{"formula": "Bi3SbS4Br4", "sg": "P1, No. 1", "case": "+1.2% biaxial strain parallel to (100)", "xc": "HSE06+D3(BJ)", "min. optical phonon freq. at Γ (imag. as negative) [cm-1]": 34.74}
{"formula": "Al2SiS", "sg": "I-42d, No. 122", "xc": "PET-OMAD-S (machine-learned potential)", "cell volume per atom [A^3/atom]": 21.5}
{"formula": "Ni2AuIn", "sg": "P4/mmm", "xc": "DFT (LDA)", "enthalpy of formation [eV atom⁻¹]": -0.15}
{"formula": "H2GaCl5", "sg": "P1, No. 1", "xc": "HSE06+D3(BJ)", "calculated minimum vertical band gap [eV]": 5.869}
{"formula": "Pb4ZnS5", "sg": "I4", "xc": "DFT-PBEsol", "remark": "doubtful", "harmonic mean of the directional hole effective masses [m0]": 0.428}
{"formula": "wurtzite aluminium nitride", "sg": "P63mc, No. 186", "case": "-0.5% axial strain in the [0001] direction", "xc": "revTPSS", "cell volume per atom [A^3/atom]": 10.5, "experimental value": "unstrained AlN (P63mc): volume = 10.43 Å³/atom (diffraction)"}
{"formula": "HfHgTe2", "sg": "R-3m", "xc": "SCAN", "enthalpy of formation [eV atom⁻¹]": -0.59}
{"formula": "9R-BaRuO3", "sg": "R-3m", "xc": "SOGGA11", "average DOS within approximately ±0.4 eV of the Fermi level [states/eV per atom]": 0.582}